{"compound": "Nb2TiCN2", "space_group": "P3m1", "system": "in the unit cell of HfNb2CN2", "method": "PBEsol", "near-Fermi-level density of states (DOS, window half-width ≈ 0.2 eV) [states/eV per atom]": 0.469}
{"compound": "CZTS", "space_group": "I-42m", "experimental value": "Cu2ZnSnS4 (I-4): volume = 20.02 Å³/atom (293 K, diffraction)", "method": "PBEsol", "atomic volume [A^3/atom]": 19.5}
{"compound": "PdNiGeSi", "space_group": "Pmm2", "method": "r²SCAN", "theoretical band gap [eV]": 0.00}
{"compound": "InBPSb", "space_group": "Pmm2", "method": "PBEsol", "atomic volume [A^3/atom]": 21.5}
{"compound": "SbFeO3", "space_group": "R3c", "system": "+1% (0001) biaxial strain, out-of-plane dimension fixed", "method": "PBEsol", "average nearest-neighbor distance [angstrom]": 1.954, "minimum distance from Fe to its nearest neighbors [angstrom]": 1.923, "maximum first-shell bond length around iron [angstrom]": 2.160}
{"compound": "vanadium diselenide", "space_group": "P-3m1", "method": "LDA (VWN)", "remark": "not the ground state", "near-Fermi-level density of states (DOS, window half-width ≈ 0.2 eV) [states/eV per atom]": 0.787, "average Fermi velocity [10⁵ m/s]": 3.116, "max. atomic spin moment ms [Bohr magnetons]": 0.000}
{"compound": "SnNi2Au", "space_group": "Fm-3m", "system": "in the unit cell of PdNi2Sn", "method": "PBE", "near-Fermi-level density of states (DOS, window half-width ≈ 0.2 eV) [states/eV per atom]": 0.514, "average Fermi velocity [10⁵ m/s]": 6.819, "max. atomic spin moment ms [Bohr magnetons]": 0.000}
{"compound": "W4Nb3", "space_group": "Cm", "system": "+3% shear deformation between [010] and [001]", "method": "PBE", "theoretical band gap [eV]": 0.00}
{"compound": "GaIn4ScN6", "space_group": "P3m1", "system": "+1.5% biaxial strain parallel to (0001)", "method": "LDA", "atomic volume [A^3/atom]": 14.4}
{"compound": "FeScRbN2", "space_group": "P-4m2", "method": "MACE-MPA-0 (machine-learned potential)", "remark": "not the ground state", "modulus of rigidity (Hill average) [GPa]": 13.03, "isotropic Young's modulus in the Voigt–Reuss–Hill (VRH) scheme [GPa]": 35.19, "elastic stiffness constant C11 [GPa]": 84.28, "elastic stiffness constant C12 [GPa]": 49.30, "elastic stiffness constant C13 [GPa]": 7.20, "elastic stiffness constant C33 [GPa]": 69.38}
{"compound": "tetragonal yttrium oxychloride", "system": "+3% (001) biaxial strain, out-of-plane dimension fixed", "method": "PBEsol", "average nearest-neighbor distance [angstrom]": 2.522, "minimum distance from Cl to its nearest neighbors [angstrom]": 3.046, "maximum first-shell bond length around chlorine [angstrom]": 3.979}
{"compound": "high quartz (silica)", "system": "+1.5% biaxial strain parallel to (10-10)", "method": "PBE+D3(BJ)", "remark": "doubtful", "directional harmonic mean hole mass ⟨1/mh*⟩⁻¹ [m_0]": 2.989}